MACE-MPA-0 (machine-learned potential) gives TiNbRu2 (P4/mmm) a second-order elastic constant C44 of 57.51 GPa, a Poisson's ratio (Hill) of 0.352, a longitudinal sound velocity vl (polycrystalline) of 5.840 km s⁻¹, an isotropic aggregate VS of 2.788 km s⁻¹ and a ΘD (elastic) of 376.3 K.
PBEsol gives BaSrNI (R3m) a V/N of 28.5 Å3/atom.
PBE gives NbWSi4 (C2/m) a shortest Si–neighbor distance in the first coordination shell of 2.645 Å and a maximum first-shell Si–neighbour separation r_max of 2.703 Å.
PBEsol0 predicts that Sc2Ge2O5 (P-3m1) has a calculated Eg (direct) of 2.426 eV.
PBE gives Zn2ZrTiO6 (C2/m) (+2% biaxial strain in the (001) plane) an electron band mass of 1.26 m₀.
vdW-DF-cx gives CaPd2 (Fd-3m) (on the lattice of CaNi2) an electronic DOS in a window of about ±0.2 eV centered on the Fermi energy of 0.517 states/eV per atom.
PET-OMat-S (machine-learned potential) gives α-Mg a second-order elastic constant C44 of 18.83 GPa, a Poisson's ratio (Hill) of 0.241, a longitudinal sound velocity vl (polycrystalline) of 5.691 km s⁻¹, an isotropic aggregate VS of 3.325 km s⁻¹ and a ΘD (elastic) of 387.9 K. When it is measured, the C44 is 16.8 GPa (hcp, single crystal, 298 K), the Poisson's ratio is 0.291 (293 K, isotropic aggregate), the longitudinal speed of sound is 5770 m/s (mean value), the transverse speed of sound is 3170 m/s, or 3.17 km/s and the Debye temperature is 405 K (0 K, calorimetric, low-temperature heat capacity).
PET-OMAD-S (machine-learned potential) gives Rb3La2P3 (R-3m) a V/N of 43.9 Å3/atom.
PBE gives HfMoN2 (P-6) (+1% [0001] uniaxial strain) a unit cell dimension a of 5.262 Å, a length of lattice vector c of 5.918 Å, a theoretical density of 10.62 g cm⁻³, a mean nearest-neighbor separation of 2.071 Å, a shortest Mo–neighbor distance in the first coordination shell of 2.000 Å and a maximum first-shell Mo–neighbour separation r_max of 2.191 Å.
PET-OMat-S (machine-learned potential) gives RuTe2 (Pa-3) (+3% biaxial strain in the (001) plane, other dimensions held) (remark: without LO-TO splitting) a highest optical phonon frequency at Γ of 203 cm^-1. Experiment gives unstrained RuTe2 (Pa-3) a highest zone-centre phonon of 247 cm⁻¹ (single crystal, 80 K, far-infrared reflectance peak).
LDA predicts that rock-salt SnSe (Fm-3m) has a V/N of 25.6 Å3/atom. When it is measured, the volume is 27.27 Å³/atom (diffraction).
PBEsol gives YSi (Fm-3m) an electronic DOS in a window of about ±0.2 eV centered on the Fermi energy of 0.892 states/eV per atom and an average vF of 5.339 10⁵ m/s.
PET-OMat-S (machine-learned potential) gives TaAlN2 (P-6) an E_f of -0.80 eV/atom.
EAM (force field) predicts that CoNi (P4/mmm) (+1.5% biaxial strain in the (001) plane, other dimensions held) has an E_strained − E_unstrained of 6.353 meV/atom and a mean in-plane normal stress in the tension-positive convention of 5.951 GPa.
GW (G0W0 from PBEsol) gives NaLiTiMoO6 (R3) a calculated Eg (direct) of 3.856 eV.
HSE06 gives Zn4S3O (P3m1) (biaxial ε∥ = -1%, (0001) plane) a calculated bandgap energy of 1.92 eV.